Simulation summary

[HSE12s] calcium platinum phosphide CaPtP (space group P6̄m2): calculated bandgap energy = 0.00 eV
[r²SCAN] potassium niobium oxide KNbO₃ (space group P4mm): volume = 13.0 Å3/atom [experiment: volume = 12.98 Å³/atom (diffraction)]
[r²SCAN] Sr2MgSb2 (space group Cmc21): effective mass of electrons = 0.31 m_0
[DD-RSH-CAM] ordered Mg₀.₂₅Cd₀.₂₅Zn₀.₅O (space group Amm2): calculated bandgap energy = 3.69 eV
[rev-vdW-DF2] PtS₂Cl₂ (space group C2/m): E_form = -0.52 eV per atom
[r²SCAN+rVV10] LiFeO₆Cl (space group P312): E_form = -0.55 eV per atom
[PET-OMAD-S (machine-learned potential)] In₄NAs₂Sb (space group R3m): volume = 26.2 Å3/atom
[PBEsol] Ag2MnSnS4 (space group I-42m): frequency of the highest optical mode at Γ in the computed cell = 359.6 cm-1, largest atomic spin magnetic moment = 4.031 Bohr magnetons
[PBEsol] intermetallic Fe₇Ga (space group Fm3̄m) (remark: doubtful: the cell isn't fully relaxed): E_form = 0.03 eV per atom
[PBEsol] Ca3Be2Cu2As4 (space group P-3m1): E_form = -0.72 eV per atom
[HSE06] molybdenum phosphide MoP (space group I4₁md): volume = 14.1 Å3/atom [experiment: MoP (P-6m2): volume = 14.35 Å³/atom (diffraction)]
[PBEsol] Ge₂AlTaO₆ (space group Pmm2) (remark: without LO-TO splitting): highest phonon wavenumber at q = 0 (without LO–TO splitting) = 760 cm-1
[PET-MAD-S 1.6 (machine-learned potential)] ZnAlAsS (space group R3m): elastic modulus C44 = 33.91 GPa, ν_VRH = 0.267, longitudinal wave velocity of the polycrystalline aggregate = 5.521 km/s, aggregate shear-wave velocity V_S = 3.112 km/s, elastic Debye temperature θ_D = 371.5 K
[PET-OMat-S (machine-learned potential)] Cd5Hg2S6Se (space group Imm2): bulk modulus B = 51 GPa
[HSE06+BSE] MgLa2TiO6 (space group C2/m) (remark: doubtful): binding energy of the first direct exciton = 0.765 eV, E_X (lowest bright state) = 4.507 eV, RI at 589 nm (incl. excitons) = 2.274
[PET-OMat-S (machine-learned potential)] intermetallic Ta₄WV (space group P4/mmm): Voigt–Reuss–Hill shear modulus = 36.36 GPa, VRH-averaged elastic modulus E = 102.7 GPa, elastic modulus C11 = 265.6 GPa, elastic modulus C12 = 160.7 GPa, elastic modulus C13 = 160.4 GPa, elastic modulus C33 = 254.7 GPa
[LDA] rubidium sodium indium iodide Rb₂NaInI₄ (space group P2/m): calculated bandgap energy = 2.50 eV
[LDA] Si₃C (space group P4̄m2), +0.8% (001) biaxial strain: density of states within about 0.2 eV of the Fermi energy = 0.116 states/eV per atom
[r²SCAN+D3(BJ)] K2MgZnAu2Se4 (space group C222): ε_∞ (isotropic average) = 5.292, direction-averaged n(0) = 2.300
[r²SCAN+SOC] francium barium chloride Fr₂BaCl₄ (space group I4/mmm): E_form = -2.45 eV per atom
[PBEsol] SnGe₂S₆ (space group C2/c): elastic Debye temperature θ_D = 213.6 K
[PBEsol] CdGa4Bi4Se (space group R3m): lowest optical phonon frequency at Γ (imaginary shown as negative) = 21.31 cm-1
[PBEsol] Mg2C3 (space group Pnnm), +2.25% shear strain between [001] and [010]: lowest optical phonon frequency at Γ (imaginary shown as negative) = 99.56 cm-1, ε_∞ (isotropic average) = 5.597, direction-averaged n(0) = 2.366
[BLYP] PbSiO₃ (space group Pm3̄m), -3% (001) biaxial strain: strain energy = 13.13 meV atom⁻¹, mean in-plane normal stress in the tension-positive convention = -6.610 GPa
[PET-MAD-S 1.6 (machine-learned potential)] radium beryllium phosphide RaBe₂P₂ (space group I4/mmm): volume = 19.2 Å3/atom
[r²SCAN] intermetallic NbLiCu₄ (space group F4̄3m), with the lattice vectors of NbPdCu₄: density of states within about 0.2 eV of the Fermi energy = 0.638 states/eV per atom, Drude ħω_p (rms average over x, y and z) = 3.173 eV, direction-averaged resistivity scaling figure of merit (ρ_0λ) = 14.24 10⁻¹⁶ Ω m²
[PET-OMat-S (machine-learned potential)] PbSnSSe (space group R3m): E_form = -0.49 eV per atom
[PBEsol] tungsten vanadium silicide W₂VSi₂ (space group P4/mbm): bulk modulus B = 242 GPa
[HSE06] La2AsN (space group P4/mmm): lowest optical phonon frequency at Γ (imaginary shown as negative) = -220.2 cm-1
[PBEsol] Bi₂O₂Te (space group I4/mmm): volume = 19.9 Å3/atom
[HSE06] Al₄PBiSb₂ (space group P4̄m2): volume = 27.5 Å3/atom
[HSE12s] copper tin telluride Cu₂SnTe₃ (space group Imm2), -0.8% (001) biaxial strain: volume = 29.0 Å3/atom